| formula | symmetry | theory | result | measured |
|---|---|---|---|---|
| tetragonal scandium magnesium silicide (ScMg₂Si₂) | P4/mmm, No. 123 | DFT-r2SCAN | volume 19.0 Å³ per atom | - |
| rhombohedral KNb(BO₃)₂ | R3̄, No. 148 | r2SCAN+rVV10 | volume 12.2 Å³ per atom | - |
| triclinic rubidium bismuth bromide (Rb₃Bi₂Br₉) | P1, No. 1 | r2SCAN+rVV10 | density 4.26 g/cm³; energy above competing phases 36 meV/atom; cohesive energy 2.83 eV/atom | Rb3Bi2Br9 (phase not stated): density = 4.51 g/cm³ (single crystal) |
| orthorhombic rubidium uranium oxide (RbU₂O₆) | Cmcm, No. 63 | DFT-r2SCAN | shear modulus 40 GPa; Young's modulus 106 GPa | - |
| rhombohedral lithium vanadium oxide (Li₄V₃O₈) | R3̄m, No. 166 | r2SCAN+U | formation energy -2.38 eV per atom | - |
| MgBe2As2 | P-3m1 | AFQMC on cohesion (against r2SCAN) | correction by AFQMC to the cohesive energy -0.09 eV per atom | - |
| ScRh2Sb | Fm-3m | DFT-r2SCAN | net magnetic moment 0.00 μB per atom | - |
| cubic zinc cobalt aluminum oxide (ZnCoAl₄O₈) | F4̄3m, No. 216 | r2SCAN+U | density 4.51 g/cm³; energy above competing phases 0 meV/atom | - |
| rhombohedral calcium cobalt technetium oxide (CaCoTc₂O₆) | R3, No. 146 | r2SCAN+U | net magnetic moment 0.00 μB per atom | - |
| tavorite-type LiFe(PO₄)F | - | DFT-r2SCAN | formation energy -2.38 eV per atom | - |
| alpha-Li₃BN₂ | - | r2SCAN+rVV10 | density 1.80 g/cm³; energy above competing phases -201 meV/atom; cohesive energy 4.44 eV/atom | Li3BN2 (α, tetragonal, P42212): density = 1.747 g/cm³ (calculated from X-ray cell) |
| triclinic potassium copper vanadium fluoride (K₃Cu₂V₃F₂₂) | P1̄, No. 2 | r2SCAN+U+rVV10 | largest atomic moment 0.73 μB; magnetisation 0.00 T; lead of parallel spins over the best other order -106 meV per magnetic atom | - |
| tetragonal Ti₂NbRu intermetallic | P4/mmm, No. 123 | DFT-PBEsol | volume 15.4 Å³ per atom | - |
| tetragonal SrSO₄ | I4̄2m, No. 121 | DFT-HSE06 | volume 14.5 Å³ per atom | SrSO4 (Pnma): volume = 12.79 Å³/atom (diffraction) |
| monoclinic RuPS | P2₁/c, No. 14 | DFT-HSE06 | calculated band gap 2.14 eV | - |
| Li14Si3O13 | C2 | DFT-r2SCAN | density 2.35 g/cm³; energy above competing phases 46 meV/atom; cohesive energy 4.88 eV/atom | - |